DFT results

orthorhombic TaV2CN2 (Amm2, no. 38) by MACE-MPA-0 (machine-learned potential) -> bulk modulus 329 GPa
tetragonal ordered Hf0.5Ti0.5N (P4/mmm, no. 123), keeping the HfZrN2 lattice by PBE -> bulk modulus 165 GPa
monoclinic CdHg5Te6 (Pm, no. 6) by Stillinger-Weber (force field) -> volume 33.7 Å³/atom
TiBr3, sheet by PBEsol (remark: without LO-TO splitting) -> highest zone-center phonon 318 cm-1
monoclinic MoSeO4 (P2/m, no. 10) by PBEsol -> lattice constant a 4.610 Å, lattice constant b 3.235 Å, lattice constant c 4.614 Å, density 5.766 g/cm³, mean distance to the nearest neighbour 1.982 Å, β of the conventional cell 90.35 °
trigonal ordered AlTe0.25Se0.5S0.25 (P3m1, no. 156), under uniaxial strain of +1.6% in the [1-100] direction by HSE06@PBE -> computed band gap 1.14 eV
orthorhombic Sc2In3AlN6 (Fmmm, no. 69), +1.5% shear, axes [010] and [001] by r²SCAN (remark: doubtful: the k-points may have missed a band edge, or a crossing of bands) -> hole mass (harmonic mean over directions) 0.591 m_e
tetragonal Li4NH (I4_1/a, no. 88) by PBE+D3 -> volume 9.4 Å³/atom [measured: volume 9.79 Å³/atom (293 K, diffraction)]
cubic SrHfO3, under 4.5 GPa by PBEsol -> Poisson's ratio (Hill average) 0.261, longitudinal speed of sound in a polycrystal 6.634 km/s, transverse speed of sound in a polycrystal 3.771 km/s, elastic Debye temperature 524.8 K [measured: SrHfO3 (orthorhombic perovskite, Pnma) at ambient pressure: longitudinal speed of sound 6118 m/s, or 6.118 km/s (ceramic, 298 K, 91% dense, ultrasonic pulse-echo), transverse speed of sound 3531 m/s (ceramic, 298 K, 91% dense, ultrasonic pulse-echo), Debye temperature 490 K (ceramic, from elastic constants, 91% dense, ultrasonic pulse-echo)]
cubic Mn3NCl3 (Pm-3m, no. 221) by PBEsol -> magnetic moment 1.99 μB/atom
RbCsCuBr4 (I-4m2) by r²SCAN (remark: doubtful) -> electron effective mass 1.22 m_e
tetragonal Sr2RuNbO6 (P4/mmm, no. 123) by SevenNet-0 (machine-learned potential) -> lowest optical phonon at the zone centre (negative if imaginary) -125.3 cm⁻¹